Calculated properties

According to DFT (r2SCAN), CClO2Pb in C2/m (biaxially strained by +2% in the (010) plane) has a cell volume per atom of 17.0 Å³/atom.
According to HSE06+D3, Al4At4SeTe3 in P1 (at a pressure of 2 GPa) has a lowest zone-centre optic mode frequency (negative when imaginary) of 26.60 cm⁻¹.
At the MACE-MPA-0 (machine-learned potential) level, Ag3GeZr2 in Pmm2 shows a lowest zone-centre optic mode frequency (negative when imaginary) of 33.26 cm⁻¹.
According to DFT-PBEsol, Cu2MgSe2SiTe2 in C2 has a lowest zone-centre optic mode frequency (negative when imaginary) of 47.82 cm⁻¹.
According to hybrid DFT (HSE06), AgAlSnS4 in I-4 (+1.6% biaxial strain in the (001) plane) has a calculated direct gap E_g,dir of 2.912 eV.
At the HISS level, GeS2 in I-42d shows a cell volume per atom of 24.0 Å³/atom. Experiment gives it a volume of 22.88 Å³/atom (diffraction).
At the rVV10 level, F8InPd2 in C2/m shows a calculated band gap of 0.00 eV.
At the DFT-PBEsol level, Ta2O5 in Cmmm (+0.8% biaxial strain in the (010) plane) shows a cell volume per atom of 13.9 Å³/atom. Experimentally, unstrained Ta2O5 (Pmmm) has a volume of 12.73 Å³/atom (diffraction).
According to DFT (r2SCAN), GaSi3Y4 in Cm has a DOS within ~0.4 eV of E_F of 0.535 states/eV per atom, a largest normal-mode wavenumber at the simulation cell's Brillouin-zone center of 326.9 cm⁻¹ and an E_mix (ref. YGa and YSi, both Cmcm) of -17.03 meV atom⁻¹.
According to PET-OMat-S (machine-learned potential), In2PTi6 in P-62m has a modulus of rigidity (Hill average) of 43.88 GPa, a VRH Young's modulus of 115.9 GPa, a c11 of 167.7 GPa, a c12 of 68.89 GPa, a c13 of 93.68 GPa and a c33 of 122.9 GPa.
At the MACE-MPA-0 (machine-learned potential) level, LaHgSbO in P4/nmm (on the lattice of LaHgAsO) shows a lowest zone-centre optic mode frequency (negative when imaginary) of 51.08 cm⁻¹.
At the r²SCAN+rVV10 level, Cu2Sb-type manganese aluminum germanide (at a pressure of 15 GPa) shows a cell volume per atom of 13.3 Å³/atom. Experiment gives MnAlGe (P4/nmm) at ambient pressure a volume of 15.15 Å³/atom (diffraction).
At the PET-MAD-S 1.6+D3(BJ) (machine-learned potential) level, AgCuCdGeS4 in I-4 shows a ΔH_f of -0.53 eV/atom.
According to DFT (r2SCAN), LiMgPtSn in F-43m has a ΔH_f of -0.70 eV/atom.
According to optB86b-vdW, GaRu6Sn4Zn in P6/mmm (remark: doubtful: it includes the strain energy of another functional's geometry) has a ΔH_f of 0.12 eV/atom.
At the r²SCAN+D3(BJ) level, In4Se3S in R3m (+0.5% uniaxial strain along [11-20]) (remark: without LO-TO splitting) shows a highest Γ-point phonon frequency of 266 cm⁻¹.
According to DFT-PBEsol, LaPdGe in P63/mmc (remark: doubtful) has a bulk resistivity at room temperature of 111.8 μΩ·cm.
At the r²SCAN+rVV10 level, SeTe7W4 in Cm shows a lowest zone-centre optic mode frequency (negative when imaginary) of 21.32 cm⁻¹.
According to DFT (r2SCAN), CInTi2 MAX phase (uniaxially strained by -0.75% along [0001]) has a cell volume per atom of 14.9 Å³/atom.
According to TASK, Ca2SSe2Sn in Imm2 (biaxially strained by +2.25% in the (001) plane) has a calculated direct gap E_g,dir of 2.050 eV.
According to DFT (r2SCAN), Co3P4RuY2 in C222 has a mean bond length at the Ru site for 4-fold coordination of 2.306 angstrom.
According to DFT (r2SCAN), magnesium orthosilicate in I-42d has a lowest zone-centre optic mode frequency (negative when imaginary) of 92.11 cm⁻¹, a mean κ_lat (T = 300 K) of 11.03 W/m-K, a phonon thermal conductivity κ_ph in the plane normal to c at 300 K of 10.75 W/m-K, a c-axis κ_lat at 300 K of 11.58 W/m-K and a κ_l,avg (300 K, no isotope scattering) of 11.14 W/m-K. Measurements on Mg2SiO4 (forsterite, Pnma) find a thermal conductivity of 3.3 W/(m K) (ceramic), a thermal conductivity of 5.12 W/(m K) (average over directions) and a thermal conductivity of 4.8 W/(m K) (298 K, average of literature measurements, mostly 20-35 C).
According to optB88-vdW, GeSn in P-3m1 (at a pressure of 4 GPa) has a DOS within ~0.2 eV of E_F of 0.220 states/eV per atom and a mean Fermi velocity ⟨v_F⟩ of 4.500 10⁵ m/s.
At the hybrid DFT (HSE06) level, AlGaSrTe4 in P4/nbm shows a calculated band gap of 1.64 eV.
According to AM05, L12 Ni3Ti has a cell volume per atom of 11.2 Å³/atom. When Ni3Ti (P63/mmc) is measured, the volume is 11.67 Å³/atom (diffraction).
According to DFT (r2SCAN), TiCuZnIn in F-43m has a crystallographic density D_x of 7.723 g/cm³, a mean nearest-neighbor separation of 2.731 angstrom, an a-axis length of 6.306 angstrom and an average distance from the Cu site to its 8 nearest neighbors of 2.731 angstrom.
At the AM05 level, L12 Pd3Ti (remark: without LO-TO splitting) shows a highest Γ-point phonon frequency of 220 cm⁻¹.
According to TASK, Hg2O7V2 in C2/m has a calculated band gap of 2.29 eV.
According to hybrid DFT (HSE06), Ge6SiC in P3m1 (+0.75% biaxial strain in the (0001) plane) has a DOS within ~0.2 eV of E_F of 0.062 states/eV per atom, a strain energy of 1.392 meV atom⁻¹ and an avg. in-plane stress (+ = tension) of 1.462 GPa.
At the AM05 level, BiGaO3 in Cm shows a cell volume per atom of 13.0 Å³/atom.
At the DFT (LDA) level, Al2GaN3 in I-4m2 shows a cell volume per atom of 10.7 Å³/atom.
According to hybrid DFT (HSE06), Cu2Hf in P6/mmm ((0001) plane strained biaxially by +2.25%, remaining dimensions unchanged) has a calculated band gap of 0.00 eV.